Simulation summary

formula & space group & system & functional & remark & result & experimental value \\
\hline
MnBaCO₃F₂ & P6₃/m, #176 & nitrogen-on-oxygen substitution (NO), 1 in every 18 substituted & DFT-HSE06 & - & theoretical largest Eg near the Fermi energy 2.450 eV; theoretical highest occupied to lowest unoccupied eigenvalue gap 2.450 eV; net μ_spin per cell 29 Bohr magnetons; largest local magnetic moment (spin contribution) 4.366 Bohr magnetons & - \\
Hf3S2Se3Te & Cm & sheet, 1 layer & HSE06+D3 & - & theoretical direct gap Eg,dir 1.006 eV & - \\
RbBS3 & P21/c & (001) surface, 5.6 Å film & r2SCAN+D3(BJ) & - & theoretical band gap 2.47 eV & - \\
zinc metasilicate & Pnc2, #30 & - & DFT-r2SCAN & - & theoretical direct gap Eg,dir 3.781 eV & - \\
Sn₂Pb₅S₇ & P1̄, #2 & - & DFT-PBEsol & - & heat of formation -0.53 eV/atom & - \\
BiCr₄Se₈ & R3̄m, #166 & neutral boron at an interstitial site (Bᵢ), 26-site supercell & DFT-HSE06 & - & net μ_spin per cell 23.24 Bohr magnetons; largest local magnetic moment (spin contribution) 3.299 Bohr magnetons & - \\
AlAu₄ScMg₂ & R3̄m, #166 & neutral scandium antisite on the magnesium site (ScMg), 32-site supercell & DFT-r2SCAN & - & electronic DOS in a window of about ±0.4 eV centered on the Fermi energy 0.357 states/eV per atom & - \\
In₉Au₃SrBa₂ & Fmm2, #42 & - & vdW-DF2 & - & electronic DOS in a window of about ±0.4 eV centered on the Fermi energy 0.427 states/eV per atom & - \\
CdNaSbS₃ & C2/c, #15 & - & LAK & doubtful: it includes the strain energy of another functional's geometry & heat of formation -0.87 eV/atom & - \\
In₅LiS₄Se₄ & P4̄2m, #111 & - & DFT-HSE06 & - & theoretical band gap 2.17 eV & - \\
Ag₂CaLi₂As₂ & R3̄m, #166 & - & PET-OMat-S (machine-learned potential) & - & V/N 19.1 Å3/atom & - \\
ordered Mo₀.₇₅W₀.₂₅ & Fm3̄m, #225 & - & DFT-r2SCAN & - & incompressibility 284 GPa & - \\
MoBa₃O₆ & C2/m, #12 & (010) surface, 9.1 Å thick film & DFT-PBEsol & doubtful: the cells may differ in a second way, such as a distortion that only some of them made, so their differences needn't come from the stated change & ionization energy 4.79 eV & - \\
Rh₅ScMg₄ & P4/mmm, #123 & - & DFT-PBEsol & - & lowest ω_opt(Γ) (< 0 if imaginary) 66.52 cm⁻¹ & - \\
Sn₂In₆AgAu₇ & Pmm2, #25 & neutral indium interstitial (Inᵢ), 32-site supercell & HISS & - & electronic DOS in a window of about ±0.4 eV centered on the Fermi energy 0.260 states/eV per atom & - \\
BaBF₅ & Pmn2₁, #31 & (100) surface, 9.9 Å thick film & DFT-HSE06 & - & theoretical band gap 8.47 eV & - \\
BiNiSe & - & slab model of the (001) surface, ca. 9 Å thick & PBEsol+DMFT & - & largest persistent d-electron local moment in the paramagnet 0.214 Bohr magnetons; highest instantaneous on-site magnetic moment of the d electrons 1.010 Bohr magnetons; quasiparticle mass enhancement 1/Z 1.369 & - \\
Nb₃N₂ & R3̄c, #167 & - & DFT-r2SCAN & - & theoretical band gap 0.00 eV & - \\
indium bismuthide & - & slab model of the (010) surface, thickness t ≈ 8 Å (ordered-cell indices), Ga substitution at the outermost In sites & DFT-r2SCAN & - & electron work function 4.24 eV & - \\
KCNSe & Pbcm, #57 & (010) surface, 10.0 Å thick film & DFT-PBEsol & - & ionization energy 5.59 eV & - \\
BaSrRhO3 & C2/m & (100) surface, 19.6 Å film & DFT-PBEsol & - & electronic DOS in a window of about ±0.2 eV centered on the Fermi energy 0.352 states/eV per atom & - \\
In₄Ag & I4/mmm, #139 & neutral indium-site vacancy (VIn) (next to 4 Ag and 8 In), 25-atom supercell, Ag-rich conditions & DFT-r2SCAN & - & defect formation energy 0.34 eV & - \\
Ba₅Sb₃ & P6₃/mcm, #193 & neutral antimony interstitial (Sbᵢ), 32-atom supercell, Sb-rich conditions & vdW-DF2 & doubtful: it includes the strain energy of another functional's geometry & defect formation energy -1.53 eV & - \\
InAu₄Sc₂Mg & R3̄m, #166 & (112̄0) surface, 11.7 Å thick film & DFT-HSE06 & doubtful: it includes the strain energy of another functional's geometry & surface energy per unit area 1.07 J m⁻² & - \\
SnSSe & R3m, #160 & - & DFT (LDA) & - & theoretical largest Eg near the Fermi energy 0.339 eV; theoretical highest occupied to lowest unoccupied eigenvalue gap 0.339 eV & SnSSe (alloy, P-3m1): band gap 1.59 eV (nanostructure, diffuse reflectance) \\
CsH & P63/mmc & (10-10) surface, 18.6 Å film & SCAN+rVV10 & doubtful: it includes the strain energy of another functional's geometry & surface energy per unit area 0.24 J m⁻² & - \\
MgFeF4 & C2/c & Cl substituting for F (next to 1 Fe and 2 Mg), 1 in 16 & DFT-r2SCAN & - & substitution energy 2.92 eV & - \\
NiRu₄Y₅ & P4/mmm, #123 & (110) surface, 9.5 Å thick film & DFT-PBEsol & - & surface energy per unit area 1.67 J m⁻² & - \\
Ni10PbSiAs2 & I4/mmm & - & OFR2 & doubtful: it includes the strain energy of another functional's geometry & E_mix (ref. Ni₅PbAs and Ni₅SiAs, both P4/mmm) 22.02 meV per atom & - \\
Pt₁₄RhW & P4/mmm, #123 & neutral rhodium antisite on the platinum site (RhPt) (site 5 of 5), 32-site supercell & DFT-r2SCAN & - & mean radial shift ⟨Δr⟩ of the defect's first neighbours (negative if inward) -0.018 Å; maximum host-atom displacement 0.045 Å & - \\
rock-salt ScN & Fm-3m & Re substituting for Sc, 12.5% Re & DFT-PBEsol & - & lattice parameter a 4.413 Å; ⟨dNN⟩ (dopant site, 6-fold coordination) 2.168 Å; change in cell volume per atom -3.538 % & - \\
GaNi₄Zr & F4̄3m, #216 & cadmium-on-gallium substitution (CdGa), 1 in every 4 substituted & MACE-MPA-0 (machine-learned potential) & - & substitution energy 0.49 eV & - \\